Computed values

- Hf₃Pt₅ in No. 55: HSE06 hybrid DFT volume 17.4 Å³/atom
- CaPb₄Te₅ in No. 87: PET-OMat-S (machine-learned potential) volume 35.0 Å³/atom
- Zr₄MoGa₃ in No. 140, at a pressure of 4 GPa: PET-OMat-S (machine-learned potential) volume 18.4 Å³/atom
- Zr3AlP in Cmcm: PET-MAD-S 1.6 (machine-learned potential) volume 20.6 Å³/atom
- ScPtAuCu in No. 47, under biaxial strain of +2.25% in the (001) plane: r2SCAN meta-GGA volume 16.2 Å³/atom
- NaHf₂Cl₆ in No. 162: DFT-LDA volume 22.6 Å³/atom
- Ta₄Ir in No. 87: DFT (PBEsol) volume 16.8 Å³/atom
- MnRhBi3 in Cmmm: r2SCAN meta-GGA volume 25.8 Å³/atom
- TaIrSi in No. 62: DFT (PBEsol) volume 14.5 Å³/atom; vs measured: volume 14.64 Å³/atom (diffraction)
- cerium fluorosulfide in No. 129, under biaxial strain of +1.5% in the (001) plane: DFT (PBEsol) volume 17.6 Å³/atom; vs measured: unstrained CeSF (P4/nmm): volume 18.58 Å³/atom (diffraction)
- TlMn₃F₇ in No. 74: PBE+U volume 15.2 Å³/atom
- Pb₂Sn₆Se₇S in No. 8: MACE-MPA-0 (machine-learned potential) volume 28.8 Å³/atom
- SrCu₂O₂ in No. 141: r2SCAN meta-GGA volume 14.7 Å³/atom
- KHBr₂ in No. 166: HISS volume 36.8 Å³/atom
- CuAuInAlTe₄ in No. 82, under biaxial strain of +1.6% in the (110) plane: optPBE-vdW volume 32.1 Å³/atom
- YOs₂Ge₂ in No. 139: r2SCAN meta-GGA volume 17.7 Å³/atom
- Nb₆InGa in No. 200, +2.4% uniaxial strain parallel to [111]: r2SCAN meta-GGA volume 18.0 Å³/atom
- Bi2SbSe4 in Imma: GFN1-xTB (tight binding) (remark: doubtful: it relaxed to a cell whose proportions differ from the given one's by over 8%) volume 26.0 Å³/atom
- MnFe4Co4Ni in P4mm, +1.5% uniaxial strain along [110]: DFT (PBEsol) volume 10.6 Å³/atom
- Ti3TaNb2GeSi2 in Amm2: DFT (PBEsol) volume 15.7 Å³/atom
- Y₅Lu₃Sb₈ in No. 166: r2SCAN meta-GGA volume 29.3 Å³/atom
- Cs₄RbKBi₂ in No. 174: HSE06 hybrid DFT volume 55.0 Å³/atom
- CaSb₄ in No. 14: DFT (PBEsol) volume 34.9 Å³/atom
- Zr₃W₃C₅ in No. 8, under biaxial strain of -2% in the (001) plane: PET-MAD-S 1.6 (machine-learned potential) volume 12.2 Å³/atom
- TiPd7 in P-6m2: PET-OMat-S (machine-learned potential) volume 15.2 Å³/atom
- K₂LiGaF₆ in No. 225: DFT (PBEsol) volume 12.5 Å³/atom
- RbNa₂Ag₃P₂ in No. 166: PET-OMAD-S (machine-learned potential) volume 23.1 Å³/atom
- C10H12N2O8S2 in P-1: r²SCAN+rVV10 volume 10.0 Å³/atom; vs measured: volume 10.53 Å³/atom (diffraction)
- CuNbMo₁₄ in No. 65: DFT (PBEsol) volume 15.3 Å³/atom
- TaNiGe in No. 129: SevenNet-0 (machine-learned potential) volume 14.5 Å³/atom
- Sn₃Se₄ in No. 14: r²SCAN+rVV10 volume 26.6 Å³/atom
- ruthenium(IV) sulfide in No. 58: DFT (PBEsol) volume 15.0 Å³/atom; vs measured: RuS2 (Pa-3): volume 14.72 Å³/atom (diffraction)